formula  space group  system  functional  remark  result  experimental value
tantalum monosulfide (TaS)  R-3m  -  HSE  -  volume per atom 15.4 Å3/atom  -
trititanium aluminide (Ti<sub>3</sub>Al)  I4/mmm  on the lattice of Ti3In  GGA-PBEsol  doubtful  c-axis Drude plasma frequency 2.058 eV; ρ<sub>0</sub> × λ (∥ c) 28.31 10⁻¹⁶ Ω m²  -
VWGe  P-62m  -  PET-OMAD-S (machine-learned potential)  -  wavenumber of the lowest-lying optical phonon at the Brillouin zone centre (negative if imaginary) 70.53 cm^-1  -
Zr<sub>4</sub>PdPt  P4/mmm  -  HSE  -  C33 158.5 GPa; C44 66.08 GPa; Poisson's ratio (Voigt–Reuss–Hill average) 0.323; polycrystalline longitudinal elastic wave velocity v<sub>l</sub> 4.774 km s⁻¹; S-wave velocity of the polycrystalline material 2.442 km s⁻¹; Debye characteristic temperature from elastic data 300.4 K  -
CsCaBr3  P4/mbm  -  MACE-MPA-0+D3(BJ) (machine-learned potential)  -  volume per atom 36.5 Å3/atom  -
MnFe<sub>2</sub>Co<sub>3</sub>  P4/mmm  +2.4% biaxial strain in the (110) plane, other dimensions held  HISS  -  total magnetic moment per atom 2.47 μB per atom  -
Ga4Se3S  P63mc  +2.4% biaxial strain in the (0001) plane  SevenNet-0+D3(BJ) (machine-learned potential)  without LO-TO splitting  highest Γ-point phonon frequency 281 cm^-1  unstrained Ga4Se3S (alloy, P-6m2): highest zone-centre phonon 324.9 cm⁻¹ (300 K, Raman scattering)
Ag<sub>4</sub>Zn<sub>2</sub>Al  I4/mmm  -  GGA-PBEsol  -  C33 112.2 GPa; C44 50.42 GPa; Poisson's ratio (Voigt–Reuss–Hill average) 0.362; polycrystalline longitudinal elastic wave velocity v<sub>l</sub> 4.138 km s⁻¹; S-wave velocity of the polycrystalline material 1.925 km s⁻¹; Debye characteristic temperature from elastic data 251.8 K  -
emplectite CuBiS<sub>2</sub>  -  -  r²SCAN  -  enthalpy of formation -0.38 eV/atom  formation enthalpy -0.3581 eV/atom (298 K, EMF)
Sr2TaNbF14  Pm  -  r²SCAN  -  calculated E<sub>gap</sub> 5.42 eV  -
ordered Cd<sub>0.25</sub>Hg<sub>0.75</sub>S<sub>0.5</sub>Te<sub>0.5</sub>  Amm2  -  HSE  -  calculated direct band gap 0.268 eV  -
chalcopyrite copper gallium selenide  -  +0.5% biaxial strain in the (100) plane  GGA-PBEsol  -  strain energy per atom 0.282 meV/atom; mean biaxial stress (tension positive) 0.420 GPa  -